Sc2InGaO6 (R3, No. 146) (ε_[1-100] = +3%, uniaxial) was studied in r2SCAN+D3(BJ), where its lowest ω_opt(Γ) (< 0 if imaginary) equals 152.3 cm-1, its average ε∞ equals 4.340 and its n_avg (long-wavelength limit, mean over directions) equals 2.083.
A free-standing 2D crystal of TiPtSe2Te2 was studied in LDA, where its near-Fermi-level density of states (DOS, window half-width ≈ 0.2 eV) equals 0.303 states/eV per atom.
Within PBEsol, MgZnTe2 (R3m, No. 160) is found to have a theoretical density of 4.682 g/cc, a mean nearest-neighbor separation of 2.681 Å, an a-axis lattice constant of 4.405 Å, a length of lattice vector c of 43.67 Å and an average of the 4 shortest interatomic distances from the Te site of 2.710 Å.
Y3Sc3InN7 (R3m) (-1.5% uniaxial strain along [0001]) was studied in PBE, where its strain energy Es equals 2.975 meV per atom and its uniaxial normal stress (compression negative) equals -4.693 GPa.
NaCl (ε_[111] = -3%, uniaxial) was studied in PBEsol (remark: without LO-TO splitting), where its ω_max(Γ) equals 177 cm-1. As measured, NaCl (Fm-3m) has a highest zone-centre phonon of 164 cm⁻¹ (film, far-infrared transmission).
Within PBEsol, ScGaN2 (R-3m, No. 166) is found to have a theoretical min. direct gap of 2.847 eV.
TiNbO4 (I-4m2, No. 119) (+3.6% biaxial strain parallel to (001)) was studied in PBE, where its a-axis lattice constant equals 4.068 Å, its length of lattice vector c equals 9.338 Å, its theoretical density equals 4.400 g/cc, its mean nearest-neighbor separation equals 1.999 Å, its smallest first-neighbour distance of oxygen equals 1.993 Å and its longest O–X distance (X = first-shell neighbor) equals 2.063 Å.
PbTiSb2 (R3m) (-3.6% uniaxial strain along [0001]) was studied in PBE, where its strain energy Es equals 2.212 meV per atom and its uniaxial normal stress (compression negative) equals -0.461 GPa.
A free-standing 2D crystal of CoCl2 (+2.4% in-plane biaxial strain) was studied in LDA (remark: without LO-TO splitting), where its ω_max(Γ) equals 260 cm-1.
Within LDA, AgVTe2 (R-3m, No. 166) (at the lattice parameters of AgSbTe2) is found to have a near-Fermi-level density of states (DOS, window half-width ≈ 0.2 eV) of 1.153 states/eV per atom, an average Fermi velocity of 1.509 10⁵ m/s, a spin polarisation near the Fermi level of 85.70 % and a maximum local spin moment of 2.733 Bohr magnetons.
cubic LaAlO3 (Pm-3m) (-3% uniaxial strain along [110]) was studied in r2SCAN+D3(BJ) (remark: doubtful), where its hole eff. mass (directional harmonic avg.) equals 0.915 m₀.
SnSiO4 (P2, No. 3) (-1% biaxial strain parallel to (001)) was studied in PBE (remark: doubtful), where its hole eff. mass (directional harmonic avg.) equals 5.385 m₀.
Within PET-MAD-S 1.6 (machine-learned potential), CuAlSSe (R3m) is found to have a bulk elastic modulus of 60 GPa.
Within r2SCAN, Cr2OF5 (C2, No. 5) is found to have a total magnetic moment per atom of 0.6 μB per atom.
Within r2SCAN, ZrTiO4 (I-4m2, No. 119) (+1% biaxial strain parallel to (001)) is found to have a theoretical min. direct gap of 2.866 eV. In experiments on unstrained ZrTiO4 (alloy, Pbcn), the band gap is 3.65 eV (diffuse reflectance at room temperature).
MgHfHg6 (P-6m2) (-2.25% uniaxial strain along [0001]) was studied in PBE, where its volume per atom equals 22 Å^3/atom.